Calculated properties

At the PBE0@PBE level, ferroelectric LiTaO3 in R3c shows a calculated band gap of 6.3 eV. When it is measured, the band gap is 4.8 eV. At the r2SCAN level, SnSi5C6 in P31m shows a volume of 11 Å³ per atom. At the SevenNet-0 (machine-learned potential) level, anatase-type tin dioxide shows a bulk modulus of 135 GPa. Measurements on SnO2 (P42/mnm) find a bulk modulus of 203 GPa (polycrystal, 293 K, adiabatic). According to PBEsol, Sn2CdSr in Amm2 has a density of states within about 0.2 eV of the Fermi level of 0.379 states/eV per atom and a mean Fermi velocity of 7.033 10⁵ m/s. At the LDA level, Ge7Si in R3 (+1.5% [0001]/[1-100] shear strain) shows a mean distance to the nearest neighbour of 2.416 Å, a shortest distance from Ge to its first shell of neighbours of 2.376 Å and a longest distance from Ge to its first shell of neighbours of 2.487 Å. At the PBEsol level, Zn2CdMgO4 in P3m1 (remark: doubtful: it includes the strain energy of another functional's geometry) shows a formation energy of -1.6 eV per atom. At the r2SCAN level, CoCr3Mg2O8 in C2/m shows a largest spin moment on one atom of 2.870 μB. According to r2SCAN, Hf4ZrN5 in R-3m has a density of states within about 0.2 eV of the Fermi level of 0.303 states/eV per atom. According to PBE, Sn2CdMgO6 in R3 (under biaxial strain of -0.75% in the (11-20) plane) has a calculated band gap of 1.6 eV. According to PBE, TiSnS4 in Imma (at 2 GPa) has a volume of 22 Å³ per atom. According to r2SCAN, NbCrN in P4/nmm (-1.5% biaxial strain in the (001) plane) (remark: without LO-TO splitting) has a highest zone-center phonon frequency of 613 cm⁻¹. According to PBE, HfSnTi2O8 in P2 has a formation energy of -2.7 eV per atom. At the rev-vdW-DF2 level, CrSbCl in P3m1 (remark: not the ground state) shows a density of 5.004 g/cm³, a mean distance to the nearest neighbour of 2.571 Å, a lattice constant a of 3.427 Å, a lattice constant c of 6.826 Å and a mean distance from the Sb site to its 3 nearest neighbours of 2.815 Å. At the PBE level, MnK3Cs6Sb4 in P63/mmc shows a lattice constant a of 11.18 Å and a lattice constant c of 11.71 Å. According to PBE+D3(BJ)-ATM, titanium orthosilicate (TiSiO4) in P21/c has a calculated smallest direct gap of 1.513 eV. According to PBEsol, GaY2N3 in I4/mmm has a density of 6.131 g/cm³, a mean distance to the nearest neighbour of 2.183 Å, a lattice constant a of 3.377 Å, a lattice constant c of 13.76 Å and a mean distance from the Y site to its 6 nearest neighbours of 2.376 Å. According to PBE, GaAlSb2 in P-4m2 has a calculated band gap of 0.3 eV. According to PBEsol, ZrHfCN in R3m (under biaxial strain of -2.25% in the (0001) plane) has a lattice constant a of 3.169 Å, a lattice constant c of 16.13 Å, a density of 10.50 g/cm³, a mean distance to the nearest neighbour of 2.258 Å, a shortest distance from Zr to its first shell of neighbours of 2.274 Å and a longest distance from Zr to its first shell of neighbours of 2.296 Å. At the MACE-MPA-0 (machine-learned potential) level, AgAu2Zr5Hf in Fmm2 (under biaxial strain of +1.5% in the (001) plane) shows an energy relative to the unstrained cell of 1.944 meV/atom and a mean in-plane stress, positive in tension of 0.961 GPa. According to PBE+U, Ti3HfO8 in Cmmm (under biaxial strain of -3% in the (100) plane) has a calculated band gap of 2.2 eV. According to SCAN, GaScN2 in P-4m2 has a formation energy of -1.2 eV per atom. At the PET-OMat-S (machine-learned potential) level, Fe2Pd in Immm (remark: doubtful: it relaxed to a cell whose proportions differ from the given one's by over 8%) shows a lowest optical phonon at the zone centre (negative if imaginary) of 153.8 cm⁻¹. According to PBE, In5BN6 in Cm has a formation energy of 0.0 eV per atom. According to PET-OMat-S (machine-learned potential), cobalt (Co) in Im-3m has a volume of 11 Å³ per atom. In experiments on Co (Fm-3m), the volume is 11.13 Å³/atom (291 K, diffraction).